First-principles data

Q: What does DFT-r2SCAN give for YZnTlC2 (space group No. 115) (remark: doubtful: it includes the strain energy of another functional's geometry)?
A: The ΔHf is 0.79 eV per atom.

In experiments on unstrained GeO2 (rutile, P42/mnm), the band gap is 4.68 eV (10 K, optical absorption).
Task: estimate the GW (G₀W₀@PBE) result for rutile GeO2 (under uniaxial strain of +2% in the [001] direction, other dimensions fixed).
Answer: calculated band gap 2.84 eV